First-principles data

Within vdW-DF2, magnesium tetraboride (Pnma) is found to have an E_f of -0.15 eV per atom. Experimentally, it has a formation enthalpy of -105.1 kJ/mol, or -0.2179 eV/atom (298 K). rocksalt ytterbium monoselenide was studied in OFR2, where its unit-cell edge length a equals 5.737 angstrom. Experimentally, YbSe (Fm-3m) has a = 5.93 Å. Within vdW-DF-cx, potassium cyanide (Pmmn) is found to have a unit-cell edge length a of 4.191 angstrom, a b of 6.112 angstrom and a lattice constant c of 5.320 angstrom. Measurements on it find a = 4.187 Å (45 K, time-of-flight neutron powder diffraction, on the paper's own axes). Within BLYP, gamma-copper(I) bromide (F-43m) is found to have an incompressibility of 35 GPa. Experimentally, CuBr (F-43m) has a bulk modulus of 36.6 GPa (powder, high-pressure neutron diffraction). CuFeSe2 (P-42m) was studied in r2SCAN+rVV10, where its mean atomic volume equals 20.8 Å^3/atom. Experiment gives CuFeSe2 (P-42c) a volume of 21.12 Å³/atom (diffraction). Within LAK, monoclinic sodium nickel oxide is found to have a mean atomic volume of 10.0 Å^3/atom. Measurements on NaNiO2 (C2/m) find a volume of 9.98 Å³/atom (diffraction). Nb5Ga3 (I4/mcm) was studied in PBEsol, where its mean atomic volume equals 16.4 Å^3/atom. In experiments on it, the volume is 16.78 Å³/atom (diffraction). rocksalt thulium arsenide (Fm-3m) was studied in PBE, where its unit-cell edge length a equals 5.738 angstrom. Measurements on it find a = 5.711 Å (NaCl type). Within r2SCANh, β-cadmium diphosphide (remark: of the electrons alone, at long wavelengths) is found to have a refraction index of 2.88 and a birefringence of 0.0949. Measurements on it find a refractive index of 3.422 (single crystal, at 632.8 nm, in the basal plane, 293 K). Within PBE0, ulexite (NaCaB5O6(OH)6·5H2O) is found to have an incompressibility of 33 GPa. cesium silver bismuth chloride double perovskite (Fm-3m) was studied in BEEF-vdW, where its elastic constant C33 equals 30.2 GPa, its elastic constant C44 equals 8.1 GPa and its elastic constant C66 equals 8.1 GPa. Experimentally, it has a C44 of 8.6 GPa (give or take 1, at 293 K, by Brillouin light scattering, on a single crystal). BGSe (Pc) was studied in RPBE, where its E_f equals -0.85 eV per atom.